Computed values

[HSE06 hybrid DFT] Pu2SOF2 [P-4m2], P-4m2 order with 67% unlike pairs (remark: doubtful): computed band gap = 2.40 eV
[rMS-RPBEl] SrPdH6 [R-3m], on the lattice of SrNiH6: strong-absorption onset (α = 10 μm⁻¹) = 2.938 eV, power reflection coefficient at 589 nm = 19.23 %, 589 nm refractive index = 2.562, absorption index k at 589 nm = 0.000, 193 nm refractive index = 1.511, absorption index k at 193 nm = 0.895
[r2SCAN meta-GGA] γ-lead tetragermanate, under uniaxial strain of +2.4% in the [100] direction (remark: doubtful): electron effective mass = 2.13 mₑ
[r2SCAN meta-GGA] Ag2SiSe3 [P21/c]: atomic volume = 24.4 Å3/atom
[r2SCAN meta-GGA] Cu3Mo4 [Fmmm]: electronic DOS in a window of about ±0.2 eV centered on the Fermi energy = 0.620 states/eV per atom
[r2SCAN meta-GGA] In5NiMn4 [P4/mmm]: atomic volume = 17.9 Å3/atom
[r²SCAN+rVV10] Pt3Ag5 [Cmmm] (remark: doubtful: it includes the strain energy of another functional's geometry): ΔH_f = 0.00 eV/atom
[M05-2X] AlGa7As2Sb6 [Pm]: computed lowest direct band-gap energy E_dir = 2.647 eV
[MACE-MPA-0 (machine-learned potential)] Ga4Zn2Ir8MgLi [I4/mmm]: elastic constant C44 = 101.8 GPa, Hill-averaged Poisson ratio = 0.309, polycrystalline longitudinal sound velocity = 4.729 km/s, polycrystalline transverse sound velocity = 2.488 km/s, elastic-constant Debye temperature T_D = 344.3 K
[HSE06 hybrid DFT] NiRbO6I [P312], at 3 gigapascals: ΔV/V = -4.939 %
[vdW-DF2] GaCdTiMg [Pmmm], -1.5% (010) biaxial strain: electronic DOS in a window of about ±0.2 eV centered on the Fermi energy = 0.576 states/eV per atom, average electron speed at the Fermi level = 3.737 10⁵ m/s, strain energy = 3.694 meV atom⁻¹, mean in-plane stress σ_∥ (positive = tensile) = -1.928 GPa
[HSE06 hybrid DFT] Sn3Ta2S6Se4 [P3m1]: computed band gap = 0.00 eV
[HSE06 hybrid DFT] Cu7W [Fm-3m], in the unit cell of WCo7: computed band gap = 0.00 eV
[AM05] HfZrPt2Pd4 [P4/mmm], +0.8% biaxial strain in the (110) plane (remark: doubtful: the average over energy may be far from the value at the Fermi level itself, and can even change the other way): electronic DOS in a window of about ±0.2 eV centered on the Fermi energy = 0.299 states/eV per atom
[RPA@r²SCAN] RhHfLiGe [F-43m] (remark: doubtful: it includes the strain energy of another functional's geometry): ΔH_f = -0.73 eV/atom
[rigid-ion Morse (force field)] n = 2 Ruddlesden–Popper Ti2Sr3O7, +0.75% (100) biaxial strain: atomic volume = 13.2 Å3/atom; vs experiment: unstrained Ti2Sr3O7 (I4/mmm): volume 12.92 Å³/atom (diffraction)